Calculated properties

DFT-HSE06 gives monoclinic Cs2Rb2Ge4Ta2O15 in C2 a theoretical band gap of 4.97 eV.
DFT-r2SCAN gives triclinic Ba7AgAl17Se32 in P1 a theoretical band gap of 2.19 eV.
DFT-HSE06 gives Bi2O2(SO3) in P1 a theoretical band gap of 3.22 eV.
DFT-HSE06 predicts that MgBe10C4N2 in R-3m has a theoretical band gap of 2.39 eV.
DFT-HSE06 gives NaAgGeF6 in P321 a theoretical band gap of 4.74 eV.
DFT-HSE06 gives rhombohedral P2Te3O14 in R-3m a theoretical band gap of 2.70 eV.
DFT-HSE06 gives orthorhombic Sr2PaN3 in Fddd a theoretical band gap of 2.35 eV.
DFT-HSE06 predicts that GdIn10GaGe6Te36 in P1 has a theoretical band gap of 1.24 eV.
DFT-HSE06 predicts that TlNbB2O6 in Pna21 has a theoretical band gap of 4.80 eV.
DFT-HSE06 predicts that tetragonal CaAg2O4 in I4_1/a has a theoretical band gap of 2.48 eV.
DFT-HSE06 gives orthorhombic LiTaSiO5 in Pnma a theoretical band gap of 5.82 eV.
Experiment gives YInO3 (P63cm) a band gap of 3.8 eV (powder, diffuse reflectance edge). DFT-HSE06 predicts that orthorhombic yttrium indate has a theoretical band gap of 4.30 eV.
DD-r2SCANH with spin-orbit coupling predicts that CsKSi2 in I41/acd has a theoretical band gap of 2.22 eV.
HSEsol gives HgIn3Ge3TaO14 in R-3m a theoretical band gap of 2.30 eV.
DFT-HSE06 gives monoclinic NaTaW3O12 in C2/c a theoretical band gap of 4.42 eV.
DFT-HSE06 gives rhombohedral Mg3Cd3Zn2S8 in R3m a theoretical band gap of 3.02 eV.